First-principles data

With G0W0 from HSE06, we obtain for wurtzite GaP in P6_3mc a least direct gap by G0W0 from HSE06 of 2.48 eV and an excess of the least direct gap over the band gap by G0W0 from HSE06 of 0.00 eV. As measured, GaP (P63mc) has a band gap of 2.19 eV (nanostructure, film, 10 K, photoluminescence excitation).
Calculations on Y2Co3Al9 in Cmcm with the RPA on formation and cohesion (on r2SCAN's orbitals) yield a cohesive energy by the RPA of 4.17 eV per atom.
With G0W0 from r2SCAN, we obtain for Mg3P2 in Ia-3 a least direct gap by G0W0 from r2SCAN of 2.78 eV and an excess of the least direct gap over the band gap by G0W0 from r2SCAN of 0.00 eV. Experimentally, it has a band gap of 1.6 eV (approximate value).
Calculations on SrV4O8 in C2/m with a test of r2SCAN+U's magnetic order (no splitting calculated) (remark: not an altermagnet) yield a mean altermagnetic splitting in HSE06 of 0.000 eV.
With r²SCAN, we obtain for Hf4IrAg in P4/mmm a volume of 19.6 Å³/atom.
With r2SCAN+rVV10, we obtain for VNiAs in Pnma a density of 7.81 g/cm³, an energy above competing phases of -31 meV/atom, a cohesive energy of 4.82 eV/atom and a states at Fermi level of 0.42 per eV per atom.
With r²SCAN, we obtain for AgRhS2 in P21/m a bulk modulus of 98 GPa.
With HSE, we obtain for LiScO2 in R-3m a calculated least direct gap of 6.52 eV.
With r²SCAN, we obtain for CaPtSi in Pnma a magnetic moment of 0.00 μB/atom.
Calculations on Cu2ZnSiTe2Se2 in C2 with r2SCAN+rVV10 yield a density of 5.62 g/cm³, an energy above competing phases of 35 meV/atom and a cohesive energy of 3.47 eV/atom.
With r2SCAN+rVV10, we obtain for Ag3SbTe3 in Pnma a density of 6.89 g/cm³, an energy above competing phases of 40 meV/atom and a cohesive energy of 2.89 eV/atom.
Calculations on Si2Te in Cmcm with HSE (remark: without spin-orbit coupling) yield a calculated band gap of 0.00 eV.
With r²SCAN, we obtain for BaCaGe (201) in Pnma a surface energy of 0.64 J/m2.
With r²SCAN, we obtain for FeNi4 in I4/m a magnetic moment of 1.16 μB/atom. Experiment gives Fe0.2Ni0.8 (alloy, Fm-3m) a saturation moment per atom of 1.04 μB.
With r²SCAN, we obtain for ordered Cd0.25Zn0.75S (100) in P-43m a surface energy of 0.70 J/m2.
Calculations on Ca5B4SeO14 in P4/mnc with r²SCAN yield a magnetic moment of 0.00 μB/atom.
With HSE06 fit to orders, Monte Carlo, we obtain for pyrochlore Mn2Sc2O7 (couplings: orders-hse06, transition: Curie, tesla: 5, scale: 0.5) (remark: with the couplings times 0.5) a Curie temperature by the fit to orders in HSE06 of 24 K.
With LDA, we obtain for LuCo2 in Fd-3m a formation energy of -0.34 eV/atom.
With r²SCAN, we obtain for YSc(PO4)2 in I-4m2 a shear modulus of 73 GPa and a Young's modulus of 190 GPa.
With r²SCAN, we obtain for Pr2Ga in Pnma a bulk modulus of 47 GPa.
With HSE, we obtain for SrLa2Al2O7 in Cmmm a formation energy of -3.33 eV/atom.
With r2SCAN+rVV10, we obtain for SiPN3 in P2_1 a static dielectric constant of 7.6.
Calculations on LaV3O9 in P21/m with r²SCAN yield an electronic permittivity by r2SCAN of 4.30.
With r²SCAN, we obtain for Zr6FeGa2 in P-62m a formation energy of -0.35 eV/atom.